Calculated properties

AlAsCuI [R3m, rhombohedral], sheet, 1 layer; PBE+D4; density of states N(E) averaged over approximately E<sub>F</sub> ± 0.2 eV: 0.635 states/eV per atom
cubic aluminium nitride [F-43m, cubic], (110) facet, 4.6 Å film; MACE-MPA-0+D3(BJ) (machine-learned potential); specific surface energy: 2.72 J/m2
Hg3O2Cl2 [P21/c], (001) surface, 9.6 Å film; MACE-MPA-0 (machine-learned potential) (remark: doubtful: the cells may differ in a second way, such as a distortion that only some of them made, so their differences needn't come from the stated change); specific surface energy: 0.09 J/m2
Pb<sub>2</sub>S<sub>6</sub>Ti [P-3m1, trigonal], N<sub>S</sub> defect (site 1 of 3), 4.17% N; PBE+D3(BJ); total spin magnetic moment of the cell: 0.997 μB; maximum spin magnetic moment on a single atom: 0.390 μB
GaInO<sub>3</sub> [R3m, rhombohedral]; PBE; average volume per atom: 12.0 Å^3/atom; vs measured: GaInO3 (P63/mmc): volume 11.42 Å³/atom (diffraction)
As<sub>4</sub>Ga<sub>5</sub>Sb [Cm, monoclinic], Ge<sub>As</sub> defect (site 2 of 4), 1 in 12; LDA (remark: doubtful); substitution energy E<sub>sub</sub>: 0.80 eV
Mg<sub>5</sub>O<sub>6</sub>Zn [C2/m, monoclinic], (100) facet, 19.0 Å film; PBE0@PBE; electron affinity χ: 1.16 eV
CGeSi<sub>2</sub> [P3m1, trigonal]; PET-OMAD-S (machine-learned potential); average volume per atom: 15.0 Å^3/atom
SiGe5N8 [Cc]; PBE+D3(BJ) (remark: doubtful: it includes the strain energy of another functional's geometry); formation enthalpy: -0.32 eV atom⁻¹
TiGa3 [Pm-3m], (111) surface, 4.5 Å film; LDA; density of states N(E) averaged over approximately E<sub>F</sub> ± 0.2 eV: 0.925 states/eV per atom
hexagonal trisodium phosphide [P6<sub>3</sub>/mmc, hexagonal], (0001) facet, 17.7 Å film; PBE+D3(BJ); electron affinity χ: 2.23 eV
Co<sub>2</sub>Rh [Immm, orthorhombic], (010) facet, 5.4 Å film; MACE-MPA-0 (machine-learned potential); specific surface energy: 2.36 J/m2